First-principles data

Formula & Space group & System & Theory & Result & measured \\
\hline
FeOCl & Cm & - & r2SCAN+U & density 3.48 g/cm³; energy above competing phases 28 meV/atom & FeOCl (Pmmn): density 3.606 g/cm³ (single crystal, X-ray density) \\
K2Ag2F5 & Pmn21 & - & r2SCAN & volume 17.8 Å³ per atom & - \\
Cs$_3$SnTe & No. 194 & - & PBE & largest atomic moment 1.92 μB; magnetisation 0.00 T; lead of parallel spins over the best other order -31 meV per magnetic atom & - \\
MnV$_2$O$_6$ (manganese metavanadate) & No. 139 & - & PBE+U & density 1.58 g/cm³ & - \\
Rh$_{14}$B$_5$ & No. 8 & - & r2SCAN & formation energy -0.20 eV per atom & - \\
LaPd$_2$In & No. 194 & - & PBE & volume 22.5 Å³ per atom & volume 21.84 Å³/atom (293 K, diffraction) \\
LiCo(SO4)2 & C2/m & - & PBE+U & volume 12.0 Å³ per atom & - \\
Na2La2ZnO5 & P3m1 & - & HSE06 & formation energy -2.39 eV per atom & - \\
Rb$_2$KAu$_7$ & No. 156 & - & r2SCAN & volume 26.6 Å³ per atom & - \\
tapiolite-(Mn) (manganese tantalate) & - & - & r2SCAN+U & formation energy -2.99 eV per atom & - \\
PaUTi & No. 187 & - & r2SCAN & volume 20.2 Å³ per atom & - \\
Co$_2$P$_3$O$_{10}$ & No. 11 & - & r2SCANh & formation energy -2.10 eV per atom & - \\
Ac$_3$BiTe$_6$ & No. 167 & - & r2SCAN+rVV10 & magnetic moment 0.00 μB per atom & - \\
Rb2ZnCo2S4 & P42/nnm & - & r2SCAN & formation energy -0.90 eV per atom & - \\
MoRe$_4$Al$_5$ & No. 85 & - & PBE & density 11.13 g/cm³; energy above competing phases 1 meV/atom; cohesive energy 5.78 eV/atom; states at Fermi level 0.36 per eV per atom & - \\
BaNi3ZnSi4 & Cmcm & no spin & r2SCAN+rVV10 & density 5.90 g/cm³; cohesive energy 4.65 eV/atom; states at Fermi level 0.256 per eV per atom & - \\